Simulation summary

Li$_{2}$MoF$_{6}$ in P312, -0.5% (0001) biaxial strain by DFT (LDA) => net spin moment 0.22 μB per atom
Pb$_{4}$Fe$_{3}$O$_{8}$I in P4/mmm, under an applied pressure of 3 GPa by DFT-HSE06 => net spin moment 0.94 μB per atom
Cs$_{2}$LiCrH$_{6}$ in P$\bar{3}$m1, FM spin arrangement by DFT (LDA) => atomic volume 15.3 Å³/atom
NbW$_{2}$S$_{5}$Se in P3m1 by r2SCAN-L => density of states N(E) averaged over approximately E$_{F}$ ± 0.2 eV 0.472 states/eV per atom
CoLi$_{7}$ in Fm$\bar{3}$m by HSE12 (remark: not the ground state; doubtful) => longitudinal wave speed c$_{L}$ in a polycrystal 5.001 km s⁻¹, polycrystalline transverse sound velocity 2.802 km s⁻¹, elastic Debye temperature θ$_{D}$ 353.1 K
Sc$_{4}$Sn$_{3}$Ge in Pmm2, using the Sc$_{4}$Ga$_{3}$Ge cell parameters by DFT-r2SCAN => density of states N(E) averaged over approximately E$_{F}$ ± 0.2 eV 0.469 states/eV per atom
cubic BaSnO$_{3}$ in Pm$\bar{3}$m by DFT-HSE06 => computed smallest direct gap 2.944 eV [measured: smallest direct gap 3.57 eV (cubic perovskite, single crystal, 300 K, STEM-EELS)]
TiAsS$_{4}$ in P2/m by PBEsol+DMFT => largest screened d-shell local moment in the paramagnetic phase 0.087 μ_B, max. d-shell μ$_{inst}$ 1.452 μ_B, quasiparticle mass enhancement 1.048
Al$_{5}$B$_{2}$P$_{2}$As$_{5}$ in R3m, +3% (0001) biaxial strain by DFT-PBEsol (remark: doubtful: the gap is so narrow that the bands may be inverted) => average electron effective mass 0.25 m0
RbKHgSb in F$\bar{4}$3m by DFT-PBEsol => atomic volume 32.4 Å³/atom
Ni7Au2 in P-31m by PBEsol+DMFT => largest screened d-shell local moment in the paramagnetic phase 0.386 μ_B, max. d-shell μ$_{inst}$ 1.034 μ_B, quasiparticle mass enhancement 2.604
LaSnO2Br in Fmm2 by N12 => hole eff. mass (directional harmonic avg.) 1.031 m0
Hg$_{6}$S$_{5}$Se in C222 by DFT-r2SCAN => computed E$_{gap}$ 0.00 eV
Hg$_{2}$Zn$_{3}$S$_{2}$Te$_{3}$ in R3m, uniaxially strained by +1.5% along [1$\bar{1}$00] by MACE-MPA-0 (machine-learned potential) => energy relative to the unstrained structure 0.817 meV/atom, uniaxial stress σ (positive in tension) 0.602 GPa
NiAgCu2 in P2/m, +1% biaxial strain in the (100) plane by EAM (force field) => atomic volume 13.5 Å³/atom
Nb$_{3}$CAs in Cmcm by DFT-r2SCAN => atomic volume 14.8 Å³/atom
Ca2CeIr in Cmcm by DFT-PBEsol => mass per unit volume 5.909 g/cm^3, mean NN distance 2.829 angstrom, unit-cell parameter a 3.864 angstrom, b lattice parameter 12.57 angstrom, unit-cell parameter c 9.547 angstrom, avg. NN distance at the Ce site (2 neighbors) 2.601 angstrom
HgGaSbSe in R3m, on the lattice of HgGaSbTe by DFT-r2SCAN => C$_{44}$ 18.13 GPa, ν (Hill average) 0.217, longitudinal wave speed c$_{L}$ in a polycrystal 3.101 km s⁻¹, polycrystalline transverse sound velocity 1.865 km s⁻¹, elastic Debye temperature θ$_{D}$ 193.5 K
CaCuAs in I4$_{1}$md by MACE-MPA-0 (machine-learned potential) => C$_{44}$ 30.70 GPa, ν (Hill average) 0.278, longitudinal wave speed c$_{L}$ in a polycrystal 4.758 km s⁻¹, polycrystalline transverse sound velocity 2.638 km s⁻¹, elastic Debye temperature θ$_{D}$ 319.3 K
NaTiS$_{2}$ in P$\bar{3}$m1, under an applied pressure of 15 GPa by SCAN+rVV10 => atomic volume 15.3 Å³/atom [measured: NaTiS2 (R-3m) at ambient pressure: volume 17.87 Å³/atom (diffraction)]
KSrAs in P4/nmm by LAK => hole eff. mass (directional harmonic avg.) 0.991 m0, median of the energy distribution of optical transitions 3.897 eV
MoRu8 in I4/mmm by DFT-r2SCAN (remark: doubtful: it includes the strain energy of another functional's geometry) => E$_{form}$ 0.11 eV atom⁻¹
Sr$_{2}$InBiO$_{2}$Te$_{3}$ in Cm by DFT-HSE06 => mass per unit volume 5.966 g/cm^3, mean NN distance 2.451 angstrom, unit-cell parameter a 14.24 angstrom, b lattice parameter 4.194 angstrom, unit-cell parameter c 10.25 angstrom, conventional unit cell angle β 123.8 degrees
C$_{4}$H$_{10}$N$_{2}$O$_{4}$ in P2$_{1}$2$_{1}$2$_{1}$, under an applied pressure of 8 GPa by r2SCAN+D3(BJ) (remark: without LO-TO splitting) => maximum zone-center phonon frequency (no LO-TO splitting) 3622 cm⁻¹